First-principles data

Calculations on rhombohedral RhPd (space group R-3m) with GGA-PBEsol yield a mean density of states in a window of roughly ±0.2 eV centred on E_F of 1.714 states/eV per atom and a mean Fermi velocity ⟨v_F⟩ of 3.326 10⁵ m/s. With r2SCAN+rVV10, we obtain for Ag4In (space group P-6m2) a mean density of states in a window of roughly ±0.2 eV centred on E_F of 0.239 states/eV per atom. With rVV10, we obtain for tetragonal Sr2Fe2O5 (space group P4/mmm) a mean density of states in a window of roughly ±0.2 eV centred on E_F of 0.322 states/eV per atom, a degree of spin polarisation around E_F of -73.71 % and a max. atomic spin moment m_s of 3.220 μ_B. In experiments on Sr2Fe2O5 (Pnma), the ordered moment is 4.5 μB (for Fe, 77 K). With GGA-PBEsol, we obtain for cubic niobium(III) nitride a mean density of states in a window of roughly ±0.2 eV centred on E_F of 0.479 states/eV per atom, a modulus of rigidity (Hill average) of 136.9 GPa, an isotropic Young's modulus in the Voigt–Reuss–Hill (VRH) scheme of 361.6 GPa, an elastic constant C11 of 715.2 GPa, an elastic constant C12 of 146.2 GPa and an elastic constant C44 of 79.86 GPa. Experiment gives it a shear modulus of 165 GPa (Voigt average of elastic constants measured by neutron scattering), a Young's modulus of 360 GPa (cubic, 298 K), a C11 of 608 GPa (295 K, neutron scattering), a C12 of 134 GPa (295 K, neutron scattering) and a C44 of 117 GPa (295 K, neutron scattering).